Simulation summary

Calculations on EuTe (space group Fm-3m) with revPBE+U yield a maximum local spin moment of 6.866 μ_B. As measured, it has an ordered moment of 6.94 μB (NaCl type, for Eu, extrapolated to 0 K).
Calculations on Y2Mn5Co12 (space group R-3m) with DFT-PBE yield a maximum local spin moment of 1.180 μ_B.
With DFT-PBE, we obtain for AgCo7O8 (space group R-3m) (under uniaxial strain of +1.5% in the [0001] direction) a maximum local spin moment of 2.434 μ_B, a total energy per atom referenced to zero strain of 0.598 meV/atom and a uniaxial stress σ (positive in tension) of 1.280 GPa.
With DFT-PBE, we obtain for Na6MnAs4 (space group P63mc) a maximum local spin moment of 2.110 μ_B.
With DFT-PBEsol, we obtain for manganese disulfide (space group Pnnm) (under uniaxial strain of +1.5% in the [100] direction) a maximum local spin moment of 1.058 μ_B, a total energy per atom referenced to zero strain of 2.280 meV/atom and a uniaxial stress σ (positive in tension) of 3.711 GPa. Measurements on unstrained MnS2 (pyrite, Pa-3) find an ordered moment of 5 μB (for Mn).
Calculations on alpha-iron(III) fluoride ([11-20], [1-100] shear strain component = +3.38%) with PBEsol+U yield a maximum local spin moment of 4.320 μ_B, a total energy per atom referenced to zero strain of 1.770 meV/atom and a shear stress of 1.430 GPa. Measurements on unstrained FeF3 (rhombohedral, R-3c) find an ordered moment of 4.45 μB (for Fe, neutron diffraction).
Calculations on Sr2GeMnO6 (space group P-3m1) with DFT-PBE (remark: not the ground state) yield a maximum local spin moment of 2.794 μ_B.
Calculations on MnAl2O4 (space group Fd-3m) (on the lattice of MnV2O4) with optB86b-vdW+U yield a maximum local spin moment of 4.590 μ_B. As measured, unstrained MnAl2O4 (spinel, Fd-3m) has an ordered moment of 3.58 μB (for Mn, 4.2 K, tetrahedral site, inversion 0.042, not corrected for inversion, neutron diffraction).
Calculations on Li2FeBO4 (space group Pc) with DFT-r2SCAN yield a maximum local spin moment of 4.020 μ_B.
Calculations on HfWV2O8 (space group P2) with HSE03 yield a maximum local spin moment of 1.532 μ_B.
Calculations on gadolinium oxide (space group P6/mmm) with DFT-PBEsol yield a maximum local spin moment of 6.923 μ_B.
With PBE+U, we obtain for Sr3FeGe5O14 (space group C2) a maximum local spin moment of 3.740 μ_B.
Calculations on IrMn (space group P4/mmm) (under uniaxial strain of +1.5% in the [110] direction) with DFT-PBE (remark: doubtful) yield a maximum local spin moment of 1.206 μ_B.
Calculations on chrysoberyl-type beryllium chromite with PBE+U yield a maximum local spin moment of 3.000 μ_B. When BeCr2O4 (Pnma) is measured, the ordered moment is 2.8 μB (olivine, for Cr, Cr II site, neutron diffraction).
Calculations on MnPTe3 (space group C2) with r²SCAN0 yield a maximum local spin moment of 3.985 μ_B.
Calculations on NaHgFeF6 (space group P321) with PBE+U yield a maximum local spin moment of 4.420 μ_B.
With DFT-PBE, we obtain for Co3Sn2S2 (space group R-3m) a maximum local spin moment of 0.358 μ_B. Experimentally, it has an ordered moment of 0.32 μB (rhombohedral shandite-type, kagome Co layers, single crystal, for Co, 2 K, bulk magnetization).
With DFT-PBE, we obtain for CoNiO2 (space group C2/m) a maximum local spin moment of 2.306 μ_B.
Calculations on double perovskite La2MnNiO6 (space group P21/c) with PBE+U yield a maximum local spin moment of 3.190 μ_B. In the lab, La2MnNiO6 (double perovskite) shows an ordered moment of 3 μB (ceramic, for Mn, neutron diffraction).
Calculations on spinel GeNi2O4 with RPBE yield a maximum local spin moment of 1.527 μ_B. Experimentally, it has an ordered moment of 2.2 μB (spinel, for Ni, neutron diffraction).
Calculations on GdYPt2Sb2 (space group R3m) with LAK yield a maximum local spin moment of 6.770 μ_B.
With PBE+U, we obtain for RbK3Mn2F12 (space group P-4m2) a maximum local spin moment of 2.970 μ_B.
With mBJ, we obtain for CaCoF4 (space group Cmmm) a maximum local spin moment of 2.862 μ_B.
With PBE+U, we obtain for GdAuGe3 (space group Cmmm) a maximum local spin moment of 6.920 μ_B.